GW (G0W0 from PBE) predicts that tetragonal perovskite PbTiO3 has a calculated bandgap energy of 3.55 eV.
PBEsol+D3(BJ) predicts that Zn4SeS3 [P-43m] has a calculated bandgap energy of 1.90 eV.
revTPSS gives Rb2PdTe2 [Immm] (biaxial ε_∥ = +1.5%, (001) plane) a calculated bandgap energy of 0.63 eV.
DFT-PBEsol gives TiNiGe2 [Pmn21] (biaxial ε_∥ = -0.75%, (001) plane) a calculated bandgap energy of 0.00 eV.
DFT (LDA) predicts that TiSnS3Se [P3m1] (remark: doubtful: the gap is so narrow that the bands may be crossed or inverted) has a calculated bandgap energy of 0.05 eV.
r²SCAN+rVV10 gives yavapaiite-type BaMoP2O8 (biaxial ε_∥ = +0.8%, (001) plane) a calculated bandgap energy of 0.00 eV.
PBE0@PBE gives InGa5P3As3 [P3m1] (at 4.5 GPa) a calculated bandgap energy of 2.27 eV.
GFN1-xTB (tight binding) gives GeSi2 [C2/m] (biaxial ε_∥ = +3%, (001) plane) a calculated bandgap energy of 0.21 eV.
HSE06@PBE predicts that Al2AsSb [R3m] (+1.5% biaxial strain in the (0001) plane, other dimensions held) has a calculated bandgap energy of 0.83 eV.
DFT-HSE06 predicts that NaAuBr3 [C2/m] (+2.25% shear, axes [001] and [010]) (remark: doubtful: the step to a band edge, which was taken from another method's bands, may not hold here) has a calculated bandgap energy of 0.82 eV.
HSE03 predicts that Si3As4 [P31c] (biaxial ε_∥ = -3.6%, (0001) plane) (remark: doubtful: the step to a band edge, which was taken from another method's bands, may not hold here) has a calculated bandgap energy of 0.49 eV.
revTPSS predicts that Nb2ZrMoO8 [Pmm2] has a calculated bandgap energy of 0.00 eV.
DFT-PBEsol gives a two-dimensional (2D) nanosheet of Sn4S3Se (ε_biax = +2.25% in plane) a calculated bandgap energy of 1.04 eV.
DFT-PBEsol predicts that K2AgVSe4 [Fddd] has a calculated bandgap energy of 0.93 eV.
GLLB-SC predicts that SnCSi2O8 [C2] (at 4 GPa) has a calculated bandgap energy of 5.59 eV.
PBE+D3(BJ) gives Sb2BiClI2 [Pmc21] a calculated bandgap energy of 0.00 eV.
DFT-PBE predicts that Li6SiMoO8 [Pm] (+3% biaxial strain in (001), no Poisson relaxation) has a calculated bandgap energy of 2.71 eV.
GW (G0W0 from PBE) predicts that GaAlN2 [P3m1] (+1% uniaxial strain along [0001]) has a calculated bandgap energy of 4.19 eV.
HSE06@PBE gives LiF (biaxial ε_∥ = +0.5%, (001) plane) a calculated bandgap energy of 10.98 eV. Experiment gives unstrained LiF (NaCl structure, Fm-3m) a band gap of 13.6 eV.
DFT (LDA) gives a sheet of Ge2TeSe (+2% uniaxial strain along a shortest lattice vector) a calculated bandgap energy of 0.83 eV.
DFT-PBE gives Na3VO4 [I-42m] (biaxial ε_∥ = +1.6%, (001) plane) a calculated bandgap energy of 3.79 eV.
DFT-HSE06 predicts that Zn5Se2Te3 [R3m] has a calculated bandgap energy of 1.43 eV.
GW (G0W0 from PBE) gives LiCdPO4 [I-4] a calculated bandgap energy of 5.49 eV.
DFT-PBEsol gives KF [Fm-3m] a calculated bandgap energy of 6.15 eV. Measurements on it find a band gap of 10.8 eV.